Simulation summary

| Formula | Symmetry | System | Functional | Remark | Result | lab value |
|---|---|---|---|---|---|---|
| WCrS2Se2 | P3m1 | - | PBE+D3(BJ) | - | a-axis length 3.160 Å; lattice parameter c 12.30 Å; volumetric mass density 7.144 g/cm3; avg. NN distance r_NN 2.394 Å; distance from chromium to the closest atom in its first coordination shell 2.306 Å; first-shell Cr bond distance (max.) 2.423 Å | - |
| WN | P63mc | +3% biaxial strain parallel to (0001) | GGA-PBEsol | - | density of states within about 0.2 eV of the Fermi energy 0.743 states/eV per atom; average Fermi velocity 3.552 10⁵ m/s; strain-induced change in total energy 27.02 meV/atom; average in-plane stress (tensile positive) 11.70 GPa | - |
| cubic perovskite CaHfO3 | Pm-3m | under 2 GPa | rVV10 | - | m_e* 0.48 m_0 | - |
| SbGa3Al2N6 | Cm | - | HSE06@PBE | - | computed E_g^dir 1.198 eV | - |
| NiTi2 | Fm-3m | - | MACE-MPA-0 (machine-learned potential) | - | mean atomic volume 16.2 Å^3/atom | NiTi2 (Fd-3m): volume = 15.11 Å³/atom (diffraction) |
| Sc2Ge2S5 | P-3m1 | - | rev-vdW-DF2 | - | m_e* 0.38 m_0 | - |
| BaSrTi2O6 | P4/mmm | - | r²SCAN | - | mean atomic volume 12.4 Å^3/atom | - |
| Ag11CuSn4 | Fmm2 | - | PET-OMAD-S (machine-learned potential) | without LO-TO splitting | highest Γ-point phonon frequency 169 cm⁻¹ | - |